When SrZrO3 [R-3c] is calculated with G0W0 from r²SCAN, the lowest direct QP gap from one-shot GW starting from r2SCAN is 6.00 eV and the r2SCAN-based G0W0 direct–fundamental gap difference is 0.13 eV. When Al₃ScO₃N₂ [#194] is calculated with G0W0 from r²SCAN, the lowest direct QP gap from one-shot GW starting from r2SCAN is 6.43 eV and the r2SCAN-based G0W0 direct–fundamental gap difference is 0.57 eV. When Na₃H₃O₂ [#5] is calculated with G0W0 from r²SCAN, the lowest direct QP gap from one-shot GW starting from r2SCAN is 8.02 eV and the r2SCAN-based G0W0 direct–fundamental gap difference is 0.35 eV. We ran G0W0 from r²SCAN on CsScO2 [R3m] and found that its lowest direct QP gap from one-shot GW starting from r2SCAN is 5.22 eV and its r2SCAN-based G0W0 direct–fundamental gap difference is 0.79 eV. We ran G0W0 from r²SCAN on ScOCl [Pmmn] and found that its lowest direct QP gap from one-shot GW starting from r2SCAN is 7.37 eV and its r2SCAN-based G0W0 direct–fundamental gap difference is 0.00 eV. When ZnRbSb₃O₆ [#143] is calculated with G0W0 from r²SCAN, the lowest direct QP gap from one-shot GW starting from r2SCAN is 3.69 eV and the r2SCAN-based G0W0 direct–fundamental gap difference is 0.06 eV. When O3-RhNaO₂ is calculated with G0W0 from r²SCAN, the lowest direct QP gap from one-shot GW starting from r2SCAN is 3.08 eV and the r2SCAN-based G0W0 direct–fundamental gap difference is 0.10 eV. In experiments on RhNaO2 (R-3m), the band gap is 1.8 eV (298 K, UV-vis diffuse reflectance). We ran G0W0 from r²SCAN on PaScBa₂O₆ [#225] (start: r²SCAN) and found that its lowest direct QP gap from one-shot GW starting from r2SCAN is 6.43 eV and its r2SCAN-based G0W0 direct–fundamental gap difference is 0.21 eV. When ZnGeAsP [#24] (start: r²SCAN) is calculated with G0W0 from r²SCAN, the lowest direct QP gap from one-shot GW starting from r2SCAN is 1.66 eV and the r2SCAN-based G0W0 direct–fundamental gap difference is 0.00 eV. We ran G0W0 from r²SCAN on ferroelectric LiNbO3 [R3c] and found that its lowest direct QP gap from one-shot GW starting from r2SCAN is 5.44 eV and its r2SCAN-based G0W0 direct–fundamental gap difference is 0.06 eV. Experiment gives it a smallest direct gap of 3.8 eV (single crystal, optical absorption). When KCdAs3O6 [P3] is calculated with G0W0 from r²SCAN, the lowest direct QP gap from one-shot GW starting from r2SCAN is 4.12 eV and the r2SCAN-based G0W0 direct–fundamental gap difference is 0.04 eV. We ran G0W0 from r²SCAN on TiAlKO₄ [#82] and found that its lowest direct QP gap from one-shot GW starting from r2SCAN is 7.31 eV and its r2SCAN-based G0W0 direct–fundamental gap difference is 0.00 eV. When LiSrP [Pnma] is calculated with G0W0 from r²SCAN, the lowest direct QP gap from one-shot GW starting from r2SCAN is 2.33 eV and the r2SCAN-based G0W0 direct–fundamental gap difference is 0.00 eV. We ran G0W0 from r²SCAN on Ba3Sc2O5Cl2 [I4/mmm] and found that its lowest direct QP gap from one-shot GW starting from r2SCAN is 6.12 eV and its r2SCAN-based G0W0 direct–fundamental gap difference is 0.30 eV. When ThH₂Br₂ [#164] (start: r²SCAN) is calculated with G0W0 from r²SCAN, the lowest direct QP gap from one-shot GW starting from r2SCAN is 4.28 eV and the r2SCAN-based G0W0 direct–fundamental gap difference is 0.16 eV. We ran G0W0 from r²SCAN on AuPH₂ [#93] (start: r²SCAN) and found that its lowest direct QP gap from one-shot GW starting from r2SCAN is 1.71 eV and its r2SCAN-based G0W0 direct–fundamental gap difference is 0.08 eV.